Q: What does r²SCAN give for Zr substituting for Nb in TaNbN (space group P-3m1) (1 in 8)?
A: The unit-cell parameter a is 3.110 Å, the cell length c is 9.777 Å, the ⟨d$_{NN}$⟩ (dopant site, 3-fold coordination) is 2.211 Å and the ΔV/V (per-atom volumes) is 1.010 %.

Task: estimate the HSE06 result for TaIrGe (space group F-43m).
Answer: calculated band gap 1.65 eV
In the lab, it shows a band gap of 1.64 eV (cubic half-Heusler (LiAlSi-type), ceramic, 300 K, UV-vis diffuse reflectance).

Q: What does HSE06 give for ZrNbPd$_{12}$Sb$_{2}$ (space group I4/mmm)?
A: The formation energy is -0.64 eV per atom.

Q: What does r²SCAN give for YGa$_{2}$ (space group P6/mmm)?
A: The average DOS within approximately ±0.4 eV of the Fermi level is 0.368 states/eV per atom, the polycrystalline shear modulus in the Voigt-Reuss-Hill approximation is 63.36 GPa, the Hill-averaged Young's modulus is 151.2 GPa, the c$_{11}$ is 196.4 GPa, the c$_{12}$ is 59.83 GPa and the c$_{13}$ is 31.54 GPa.

Task: estimate the mBJ result for MgCN2 (space group R-3m).
Answer: calculated widest band gap in the vicinity of the Fermi level 5.051 eV and calculated E$_{gap}$ (HOMO-LUMO) 5.051 eV

Q: What does HISS give for a sheet of YClBr2 (space group C2/m) (3 layers)?
A: The ionization potential (IP) is 8.78 eV.

Task: estimate the BEEF-vdW result for the neutral N$_{\mathrm{i}}$ defect in LaZrNO$_{2}$ (space group Pnma) (40-atom host supercell).
Answer: total spin moment m$_{s}$ of the cell 1 μ_B and largest single-site spin moment (m$_{max}$) 0.269 μ_B

Task: estimate the mBEEF result for the Cr$_{\mathrm{Ga}}$ defect (site 1 of 2) in γ-GaSe (substitution level 1/14) (remark: doubtful: it includes the strain energy of another functional's geometry).
Answer: ΔE$_{sub}$ 1.57 eV